PET-MAD-S 1.6 (machine-learned potential) gives B1 AsIn (-3% uniaxial deformation along [110]) a mean atomic volume of 22.7 Å³/atom. Experiment gives unstrained AsIn (F-43m) a volume of 27.79 Å³/atom (diffraction).
DFT-r2SCAN predicts that CdZn4S4Te (space group R3m) has a mean atomic volume of 22.4 Å³/atom.
r2SCAN+D3(BJ) gives monoclinic SSnTe (space group No. 14) a mean atomic volume of 33.4 Å³/atom.
DFT-PBEsol predicts that orthorhombic O5Ta2 (space group No. 59) (biaxially strained by -0.8% in the (100) plane) has a mean atomic volume of 13.6 Å³/atom. When unstrained O5Ta2 (Pmmm) is measured, the volume is 12.73 Å³/atom (diffraction).
HSE06+D3(BJ) predicts that monoclinic ordered In0.5Ga0.5Se0.75Te0.25 (space group No. 8) (biaxially strained by -1% in the (100) plane) has a mean atomic volume of 26.7 Å³/atom.
HISS predicts that rhombohedral AsGaSZn (space group No. 160) has a mean atomic volume of 21.1 Å³/atom.
DFT-HSE06 predicts that In2S3 (space group R-3c) (+1% biaxial strain in the (10-10) plane) has a mean atomic volume of 22.4 Å³/atom. In experiments on unstrained In2S3 (R-3c), the volume is 21.83 Å³/atom (diffraction).
PET-OMAD-S+D3(BJ) (machine-learned potential) gives pyrochlore Lu2O7Ti2 a mean atomic volume of 11.2 Å³/atom.
DFT-r2SCAN gives RbHSe (space group P-1) a mean atomic volume of 29.4 Å³/atom.
DFT-PBEsol predicts that TlRhF6 (space group R-3) has a mean atomic volume of 13.7 Å³/atom.
DFT (LDA) predicts that monoclinic AuBr4Tl (space group No. 12) (biaxially strained by -1.5% in the (010) plane) has a mean atomic volume of 28.8 Å³/atom.
DFT-r2SCAN predicts that W2Mo3C5 (space group P-6m2) has a mean atomic volume of 10.4 Å³/atom.
DFT-r2SCAN gives trigonal Hg6S4SeTe (space group No. 156) a mean atomic volume of 28.1 Å³/atom.
DFT-PBEsol gives zircon-type LuVO4 (space group I41/amd) a mean atomic volume of 12.7 Å³/atom. In experiments on it, the volume is 12.80 Å³/atom (298 K, diffraction).
BEEF-vdW gives Hf2SSeTe2 (space group Pm) a mean atomic volume of 29.4 Å³/atom.
DFT (LDA) gives rhombohedral Al3CoTi2 (space group No. 166) a mean atomic volume of 14.1 Å³/atom.
DFT-PBEsol gives rhombohedral Pb3Si2 (space group No. 166) a mean atomic volume of 31.7 Å³/atom.
DFT-r2SCAN predicts that cubic O8SiSn6 (space group No. 216) has a mean atomic volume of 18.5 Å³/atom. As measured, O8SiSn6 (P63mc) has a volume of 18.77 Å³/atom (diffraction).
CHGNet 0.3.0 (machine-learned potential) gives tetragonal CuV (space group No. 129) (under 16 GPa) a mean atomic volume of 11.7 Å³/atom.
DFT-r2SCAN gives tetragonal CsInS2 (space group No. 119) a mean atomic volume of 29.6 Å³/atom.
r2SCAN+D3(BJ) predicts that orthorhombic ordered Ta1.5Nb2.5Pt (space group No. 38) has a mean atomic volume of 17.1 Å³/atom.
DFT (LDA) predicts that monoclinic ordered Sc2P0.5As0.5Bi (space group No. 10) (under 1.5 GPa) has a mean atomic volume of 21.3 Å³/atom.
MACE-MPA-0 (machine-learned potential) predicts that monoclinic BaIn2O4 (space group No. 11) has a mean atomic volume of 16.3 Å³/atom. Experimentally, BaIn2O4 (P21/c) has a volume of 14.68 Å³/atom (diffraction).
SG4 predicts that B20 AuBe has a mean atomic volume of 12.6 Å³/atom. When it is measured, the volume is 12.71 Å³/atom (diffraction).